Computed values

At the GGA-PBE level, Ba<sub>7</sub>Bi<sub>3</sub>O<sub>2</sub> [I4/mmm] shows a calculated VBM–CBM gap of 0.0 eV.
At the r²SCAN+rVV10 level, TlSbO<sub>2</sub> [P2<sub>1</sub>/m] shows a calculated VBM–CBM gap of 2.4 eV.
According to HSE, Li3AlTe3 [C2221] has a calculated VBM–CBM gap of 2.9 eV.
At the DD-r²SCANH with spin-orbit coupling level, Na<sub>2</sub>SrMgV<sub>2</sub>O<sub>8</sub> [P-3m1] shows a calculated VBM–CBM gap of 6.8 eV.
At the r²SCAN level, LiAlS2 [Pna21] shows a calculated VBM–CBM gap of 4.8 eV.
According to GW (G0W0 from r²SCAN), Sr<sub>4</sub>Ca<sub>2</sub>Se<sub>3</sub>Cl<sub>6</sub> [C2/m] has a calculated VBM–CBM gap of 5.7 eV.
At the HSE level, Sc<sub>2</sub>GeBr<sub>2</sub> [R-3m] shows a calculated VBM–CBM gap of 0.3 eV.
According to HSE, LaCd<sub>3</sub>P<sub>3</sub> [P6<sub>3</sub>/mmc] has a calculated VBM–CBM gap of 1.1 eV. Experiment gives it a band gap of 0.73 eV (hexagonal ScAl3C3-type, powder, diffuse reflectance).